DFT results

[hybrid DFT (HSE06)] MgZr2Pt4Zn (R3m), R3m order with 25% unlike pairs (remark: doubtful: it includes the strain energy of another functional's geometry): energy measured from that of the R-3m ordering with an unlike-pair fraction of 100% = 55.23 meV atom⁻¹
[HSE06+D3(BJ)] C29H23OP (Cc, #9), P = 0.5 GPa (remark: doubtful: the cell isn't fully relaxed): calculated energy gap = 4.5 eV
[r2SCAN+D3(BJ)] CS2 (Cmce, #64), P = 1.5 GPa: calculated energy gap = 2.8 eV
[PBE0] Sb2S7 (P-1, #2), under biaxial strain of -1% in the (001) plane: calculated minimum vertical band gap = 2.701 eV
[MACE-MPA-0 (machine-learned potential)] PdPtCoTe6 (P312): lowest q = 0 optical phonon frequency ν_opt (minus sign if imaginary) = 65.09 cm^-1
[DFT (PBEsol)] Cd3Au8 (C2/m, #12), keeping the Au8Ag3 lattice: compression modulus = 179 GPa
[HSE12s] Zn2Hg2MgTe5 (R3m, #160), R3m atomic arrangement with 36% mixed pairs (remark: doubtful: it includes the strain energy of another functional's geometry): energy measured from that of the R3m ordering with an unlike-pair fraction of 43% = -0.636 meV atom⁻¹
[DFT (r2SCAN)] Ni3O4 (Cmmm, #65), (001) biaxial strain, ε_∥ = +3%, ε_⊥ = 0: calculated energy gap = 0.0 eV
[DFT (PBEsol)] Co2CuAl3 (P3m1): cell volume per atom = 13 Å³ per atom
[DFT (LDA)] Ga2SnTe (I-42d), +1.5% uniaxial strain along [100]: calculated energy gap = 0.0 eV
[PET-OMat-S (machine-learned potential)] CoTeO (P4/nmm) (remark: doubtful: it relaxed to a cell whose proportions differ from the given one's by over 8%): compression modulus = 47 GPa
[HSE06@PBE] Zn2MgO3 (I-4m2, #119), under biaxial strain of +1% in the (110) plane: calculated energy gap = 3.2 eV; vs lab value: Zn2MgO3 (alloy, P63mc): band gap 3.99 eV (film, optical transmission)
[vdW-DF-cx] PtSn2S6 (C2/m, #12) (remark: doubtful: it includes the strain energy of another functional's geometry): formation energy = -0.5 eV per atom
[PBEsol+DMFT] Ni2Pd3Co4 (C2/m, #12): largest local d moment surviving at long times in the paramagnet = 1.481 μ_B, maximum instantaneous local moment of a d shell = 1.840 μ_B, quasiparticle mass renormalisation = 3.542
[PET-MAD-S 1.6 (machine-learned potential)] PdSr2RaO5 (Immm, #71): Hill-averaged shear modulus G_H = 47.90 GPa, modulus of elasticity (Hill average) = 123.3 GPa, Poisson's ratio (Voigt–Reuss–Hill average) = 0.287, aggregate compressional wave velocity V_P = 4.806 km s⁻¹, speed of sound (shear waves, polycrystal) = 2.626 km s⁻¹, θ_D^el = 348.8 K
[SevenNet-0 (machine-learned potential)] Ta2NaKO6 (Amm2, #38), under biaxial strain of -1.5% in the (100) plane: cell volume per atom = 13 Å³ per atom